Calculated properties

Compound	Space group	System	Method	Remark	Result	experimental value
thenardite-type Cd₂SiO₄	-	-	vdW-DF3-opt2	-	lattice parameter along the a axis 6.031 angstrom; b-axis length 9.838 angstrom; c-axis length 11.896 angstrom	a = 6.011 Å (single crystal, single-crystal X-ray diffraction, on the paper's own axes)
TbFeO3	Pnma	-	revPBE	of the electrons alone, at long wavelengths	index of refraction (n) 3.19; optical birefringence 0.161	-
tetragonal BaTiO3	P4mm	on the r2SCAN structure	DD-r2SCANH with spin-orbit coupling	-	calculated minimum vertical gap between the valence and conduction bands 4.18 eV	smallest direct gap = 3.13 eV (tetragonal, single crystal, 298 K, from k^2 extrapolation, optical absorption edge)
hcp Ho	-	-	HSEsol	4f moments left out	Ho spin magnetic moment m_s 0.36 μ_B	ordered moment = 10 μB (hcp, for Ho, neutron diffraction)
orthorhombic Ba₂YCu₃O₇	-	-	optB86b-vdW	-	lattice parameter along the a axis 3.808 angstrom; b-axis length 3.898 angstrom; c-axis length 11.595 angstrom	a = 3.813, b = 3.88, c = 11.633 Å (diffraction, on the paper's own axes)
cristobalite-type BPO4	I-4	-	PBE0	-	ε_s 4.6	-
nantokite (CuCl)	-	-	r2SCANh	-	calculated energy gap 1.90 eV	band gap = 3.4 eV (sphalerite, 4.2 K, direct)
BaMgF₄ (barium magnesium fluoride)	Cmc2₁, no. 36	-	r2SCAN	-	calculated energy gap 8.00 eV	optical gap = 9.5 eV (absorption onset from transmission and excitation spectra)
PrNi	Cmcm	-	BLYP	-	average volume per atom 23.8 A^3/atom	volume = 22.06 Å³/atom (diffraction)
Ba3V2O8	R-3m	-	r2SCAN	-	energy of cohesion 6.08 eV per atom	-
CeMoO₄Cl	Pc, no. 7	-	r2SCAN+U	-	Ce spin magnetic moment m_s 0.95 μ_B; Mo spin magnetic moment m_s 0.01 μ_B	-
Hg3AsS4Cl	P63mc	-	PBE0	-	lattice parameter along the a axis 7.488 angstrom; c-axis length 9.747 angstrom	a = 7.45, c = 9.022 Å (single crystal, 293 K, single-crystal X-ray diffraction)
In₆S₇ (indium sulfide)	P2₁/m, no. 11	-	HSE06	-	lattice parameter along the a axis 9.159 angstrom; b-axis length 3.907 angstrom; c-axis length 17.465 angstrom; β angle 102.25 deg	a = 9.088 Å (on the paper's own axes)
Cr2O3	R-3c	-	r2SCAN+U	the highest of several in any direction; with HSE06's ε∞	zone-center LO phonon frequency 748 cm-1	-
Li2In2SiSe6	Cc	-	HSEsol	-	calculated energy gap 2.43 eV	optical gap = 2.54 eV (at an unstated temperature)
Sm₂Ti₂O₅S₂	I4/mmm, no. 139	-	BLYP	4f levels left out	calculated minimum vertical gap between the valence and conduction bands 0.79 eV	band gap = 2.0 eV (approximate value)